First-principles data

We ran PBEsol on NbAs (space group I41md) (on the lattice of NbP) and found that its compression modulus is 268 GPa. In the lab, NbAs (tetragonal, I41md) shows a bulk modulus of 179.6 GPa (powder, 300 K, high-pressure XRD).
When rhombohedral PbSb₂S₂Te₂ (space group R3m) is calculated with rev-vdW-DF2, the ΔH_f is -0.1 eV atom⁻¹.
We ran PBE+D3(BJ) on BiYO2Te (space group I4mm) (+2.4% uniaxial strain along [100], other dimensions held) (remark: without LO-TO splitting) and found that its highest Γ-point phonon frequency is 452 1/cm.
We ran LDA on wurtzite GaAs (space group P6₃mc) (on the lattice of AlAs) and found that its lowest zone-center optical phonon frequency (negative if imaginary) is 54.09 1/cm.
We ran PBEsol on cubic GaCo₃N (space group Pm3̄m) (on the lattice of Cr3GaN) and found that its compression modulus is 175 GPa.
When cubic FeSr₂I₆ (space group Fm3̄m) is calculated with PET-OMat-S (machine-learned potential) (remark: without LO-TO splitting), the highest Γ-point phonon frequency is 228 1/cm.
We ran PET-OMat-S (machine-learned potential) on monoclinic ordered YGa₀.₅Al₀.₅P₂ (space group Cm) and found that its cell volume per atom is 26 Å³/atom.
When In4BP5 (space group Cm) is calculated with r2SCAN, the shortest In nearest-neighbour distance is 2.513 Å and the longest In–neighbour distance in the first coordination sphere is 2.577 Å.